DFT results

Calculations on Cl<sub>4</sub>Cs<sub>2</sub>Hg (space group Pnma, No. 62) with rev-vdW-DF2 yield an atomic volume of 35.1 Å³ per atom. As measured, it has a volume of 35.76 Å³/atom (295 K, diffraction). Calculations on tetragonal TlS (space group I4/mcm) with r2SCAN+D3 yield an atomic volume of 26.0 Å³ per atom. As measured, it has a volume of 25.76 Å³/atom (diffraction). With r2SCAN+D4, we obtain for green phase BaCuDy<sub>2</sub>O<sub>5</sub> an atomic volume of 13.5 Å³ per atom. Experiment gives it a volume of 13.81 Å³/atom (diffraction). Calculations on As<sub>2</sub>LaPd<sub>2</sub> (space group I4/mmm, No. 139) with DFT-PBE yield an atomic volume of 19.9 Å³ per atom. Calculations on Ge<sub>2</sub>MnNa<sub>2</sub>Se<sub>6</sub> (space group I4/mcm, No. 140) with optB88-vdW yield an atomic volume of 26.3 Å³ per atom. Experiment gives it a volume of 26.19 Å³/atom (153 K, diffraction). With rev-vdW-DF2, we obtain for P<sub>2</sub>S<sub>6</sub>Sn (space group R3, No. 146) an atomic volume of 22.6 Å³ per atom. Calculations on 2-MnP<sub>4</sub> with SCAN yield an atomic volume of 14.4 Å³ per atom. When it is measured, the volume is 14.61 Å³/atom (diffraction). Calculations on chalcopyrite As<sub>2</sub>CdGe with DFT-r2SCAN yield an atomic volume of 25.3 Å³ per atom. With r2SCAN+rVV10, we obtain for α-CTa<sub>2</sub> (space group P-3m1, No. 164) an atomic volume of 13.7 Å³ per atom. Experimentally, it has a volume of 13.77 Å³/atom (293 K, diffraction). With B3LYP, we obtain for hcp Tm (space group P63/mmc) an atomic volume of 31.2 Å³ per atom. Experimentally, Tm (P63/mmc) has a volume of 30.27 Å³/atom (diffraction). Calculations on Ce<sub>6</sub>S<sub>17</sub>Si<sub>4</sub> (space group P-1, No. 2) with r2SCAN+D4 yield an atomic volume of 23.5 Å³ per atom. Experiment gives it a volume of 23.41 Å³/atom (diffraction). Calculations on Ta5Ge3 (space group I4/mcm) with PBE+D3 yield an atomic volume of 16.3 Å³ per atom.